Computed values

Compound	Space group	Case	Functional	Remark	Result	measured
cubic rubidium hexabromotellurate	-	-	PBE	-	Voigt-Reuss-Hill Poisson ratio ν_VRH 0.284; polycrystalline longitudinal elastic wave velocity vl 1.994 km s⁻¹; transverse wave speed cT in a polycrystalline solid 1.094 km s⁻¹; Debye temperature from elastic constants 108.1 K	-
HfCoVSi2	I-4m2, no. 119	-	PBEsol	-	electronic DOS g(EF) 0.622 states/eV per atom; spin polarization near the Fermi level -15.96 %; largest on-site spin moment 0.831 Bohr magnetons	-
CeNi2Ge2	I4/mmm, no. 139	-	PBEsol	-	lattice constant a 4.082 Å; c 9.653 Å; calculated density 8.318 g/cm³; mean nearest-neighbour distance 2.506 Å	a = 4.15, c = 9.84 Å (CeGa2Al2 (BaAl4) type, X-ray diffraction)
In5GaP6	P3m1, no. 156	ε = +1.5% along [0001], all other strain components zero	PBEsol	-	mean nearest-neighbour distance 2.506 Å; min. Ga–1NN distance 2.373 Å; distance from gallium to the furthest atom in its first coordination sphere 2.477 Å	-
Cs2InGaSe4	I-42m, no. 121	-	LDA	-	volume 30.1 A^3/atom	-
tantalum arsenide (TaAs)	Fm-3m, no. 225	-	PET-OMat-S (machine-learned potential)	-	volume 18.3 A^3/atom	-
Nb2WMoO8	C2/m	-	PET-OMat-S (machine-learned potential)	doubtful: it relaxed to a cell whose proportions differ from the given one's by over 8%; without LO-TO splitting	top zone-centre optical mode 701 cm-1	-
Na2InBC2	P-6m2, no. 187	at the lattice parameters of Na2GaBC2	PBEsol	-	electronic DOS in a window of about ±0.2 eV centered on the Fermi energy 0.221 states/eV per atom	-
Hf4C3N	R-3m, no. 166	-	PBE+SOC	-	calculated band gap 0.00 eV	-
ordered Hf0.25Zr0.75Se2	P-3m1, no. 164	+0.5% (0001) biaxial strain	r²SCAN+rVV10	-	strain energy Es 0.557 meV atom⁻¹; avg. in-plane stress (+ = tension) 0.692 GPa	-
ordered In0.6Ga0.4N	Cm, no. 8	-	GFN1-xTB (tight binding)	without LO-TO splitting	top zone-centre optical mode 475 cm-1	-
ordered Cd0.5Zn0.5Se	P3m1, no. 156	-	LDA	-	hole conductivity effective mass (directional harmonic mean) 0.205 m_e	-
Na4RuIrO6	C2, no. 5	uniaxial strain ∥ [100]: +1.5%	MACE-MPA-0+D3(BJ) (machine-learned potential)	-	strain energy Es 1.154 meV atom⁻¹; applied uniaxial stress (σ > 0 for tension) 2.177 GPa	-
ordered WSe0.5Te1.5	P-6m2, no. 187	0% unlike-species pairs, P3m1 ordering	rev-vdW-DF2	-	me* 0.46 m_e	-
wurtzite indium nitride	-	-1% (10-10) biaxial strain	PBE	-	strain energy Es 2.181 meV atom⁻¹; avg. in-plane stress (+ = tension) -2.083 GPa	-
ordered Hf0.5Ti0.5Si	Pmmm, no. 47	-	PBEsol	-	ΔHf -0.56 eV atom⁻¹	-
Sr3O2Se	I4/mmm	on the lattice of Ba3O2Se	vdW-DF-cx	-	calculated smallest valence-to-conduction band gap at the same k-point 2.023 eV	-
ordered NiGe0.5Si0.5	Pmn2_1, no. 31	ε = +2.4% along [001], all other strain components zero	PBEsol	-	electronic DOS in a window of about ±0.2 eV centered on the Fermi energy 0.310 states/eV per atom	-
Pb2BiNbO6	Amm2, no. 38	-	r²SCAN+rVV10	-	volume 16.5 A^3/atom	-
ordered MoS0.5Se1.5	-	two-dimensional (2D) nanosheet	r2SCAN	doubtful	IP 5.48 eV	-
SnMoTe4	P2_1/m, no. 11	at a pressure of 1 GPa	PBE+D3(BJ)	-	calculated band gap 0.00 eV	-
SnHfO2S	P4/mmm, no. 123	at a pressure of 6 GPa	PBE	-	volume 16.8 A^3/atom	-
NbRu3O8	Cmmm, no. 65	-	PBE	-	electronic DOS in a window of about ±0.4 eV centered on the Fermi energy 0.544 states/eV per atom	-
MgCdSn2O6	R3, no. 146	-	PBEsol	-	me* 0.22 m_e	-
Cs2RbSn3I9	P-3m1, no. 164	-	PET-OMAD-S (machine-learned potential)	-	ΔHf -1.05 eV atom⁻¹	-
ZnSiS3	R3c, no. 161	-	MACE-MPA-0 (machine-learned potential)	-	ΔHf -0.38 eV atom⁻¹	-
Sr7CaTi8O24	Pm-3m, no. 221	(111) plane strained biaxially by +1%, remaining dimensions unchanged	PBE	-	me* 0.58 m_e	-
cubic SrNbO3	-	-	PBEsol	-	volume 12.9 A^3/atom	SrNbO3 (Pnma): volume = 13.07 Å³/atom (diffraction)
BiFeAl2O6	R3, no. 146	-	PBEsol	not the ground state	lattice constant a 5.169 Å; c 13.30 Å; calculated density 6.715 g/cm³; mean nearest-neighbour distance 1.950 Å	-
HfMn2P	I41/amd	-	PBE	-	lattice constant a 3.641 Å; c 32.02 Å	-
Mg2Hf3O8	P6_3mc, no. 186	-	SevenNet-l3i5 (machine-learned potential)	-	c44 36.24 GPa; Voigt-Reuss-Hill Poisson ratio ν_VRH 0.300; polycrystalline longitudinal elastic wave velocity vl 5.313 km s⁻¹; transverse wave speed cT in a polycrystalline solid 2.841 km s⁻¹; Debye temperature from elastic constants 405.5 K	-
GePdO2	P4/mmm, no. 123	-	PBEsol	-	volume 12.1 A^3/atom	-